First-principles data

Within r2SCAN meta-GGA, the (001) facet of Mg2TlSn2As5 (space group C2, #5) is found to have a surface energy per unit area of 0.59 J/m². RuW2Se4 (space group P-1, #2) was studied in r²SCAN+rVV10, where its magnetization M equals 0.00 μB per atom. Rb3Zr2I7 (space group Amm2, #38) was studied in r²SCAN+rVV10, where its density equals 4.32 g cm⁻³, its E_hull (compound itself excluded from the hull) equals 99 meV atom⁻¹ and its cohesive energy E_c equals 3.33 eV atom⁻¹. AgAl9P4Se8 (space group C2, #5) was studied in r2SCAN meta-GGA, where its density equals 3.60 g cm⁻³, its E_hull (compound itself excluded from the hull) equals 12 meV atom⁻¹ and its cohesive energy E_c equals 3.99 eV atom⁻¹. CuSiO3 (space group P2/m, #10) was studied in r²SCAN+U, where its density equals 3.67 g cm⁻³ and its E_hull (compound itself excluded from the hull) equals 46 meV atom⁻¹. Within r2SCAN meta-GGA, CdZr4N3 (space group P6_3/mmc, #194) is found to have a bulk modulus of 173 GPa. La3Mg3HfTaO12 (space group Fddd, #70) was studied in r2SCAN meta-GGA, where its shear modulus G equals 73 GPa and its tensile modulus equals 187 GPa. Within r²SCAN+rVV10, Ta4Fe3CoSi4 (space group Pm, #6) is found to have a computed energy band gap of 0.00 eV. Within r2SCAN meta-GGA, the (331) facet of Li2PtAl (space group F-43m, #216) is found to have a surface energy per unit area of 1.05 J/m². Within r2SCAN meta-GGA, Ni3Sn2Sb (space group P6/mmm, #191) is found to have a magnetization M of 0.00 μB per atom. Y4AlO6(AsO4) (space group Cc, #9) was studied in HSE06 hybrid DFT, where its computed min. direct gap equals 5.46 eV and its computed band gap including spin-orbit coupling equals 5.44 eV. Within HSE06 hybrid DFT, orthorhombic Lu2Mo3O12 is found to have a computed min. direct gap of 5.55 eV. Within r²SCANh, Ag16Cd7PdGe8S32 (space group P1) is found to have an atomic volume of 22.8 A^3/atom. Ce2MnN3 (space group Immm, #71) was studied in DFT (PBEsol), where its E_form equals -1.36 eV atom⁻¹. Experiment gives it a formation enthalpy of -928 kJ/mol (oxide-melt drop solution calorimetry). Within r2SCAN meta-GGA, BiCuBr4 (space group P-1, #2) is found to have an E_form of -0.66 eV atom⁻¹. Within the study of doping limits (r²SCAN+rVV10, against HSE06's band edges), InAl2Sb3 (space group Cc, #9) is found to have an upper limit of the Fermi level under n-type doping, measured down from the CBM of 0.10 eV and a p-type dopability limit above the valence band edge of -0.59 eV. The (100) facet of La3AlBr3 (space group Pm-3m, #221) was studied in RPBE, where its H adsorption energy (RPBE) equals -0.28 eV. Within r2SCAN meta-GGA, Ra4CuAsS3 (space group P-3m1) is found to have a shear modulus G of 24 GPa and a tensile modulus of 61 GPa. Within r²SCAN+rVV10, ordered Mg0.5Cd0.5Te (space group R-3m, #166) is found to have a shear modulus G of 28 GPa and a tensile modulus of 72 GPa. A neutral V(Zr) center in Zr2RhB6 (space group Pbam, #55) (Zr-rich) was studied in r2SCAN meta-GGA, where its defect formation energy equals 3.66 eV. NaC6 (space group P6/mmm, #191) was studied in r2SCAN meta-GGA, where its E_form equals 0.01 eV atom⁻¹. Within r²SCAN+rVV10, Ge5O(AsO4)6 (space group R-3c, #167) is found to have a conduction-band effective mass of 0.49 m_e. Hf5O9S (space group P2_1/c, #14) was studied in r2SCAN meta-GGA, where its weighted surface energy γ̄ (Wulff shape) equals 0.95 J/m², its Wulff area ratio A_{hkl}/A_total for the dominant form equals 57 %, its degree of flatness of the equilibrium particle shape equals 2.87, its particle elongation (Gibbs–Wulff construction) equals 1.16, its ECS sphericity equals 0.74 and its formation energy ΔE_f for a 5 nm crystallite equals -3.456 eV atom⁻¹. The (0001) facet of YHf2N3 (space group P-3m1, #164) was studied in r2SCAN meta-GGA, where its surface energy per unit area equals 2.24 J/m².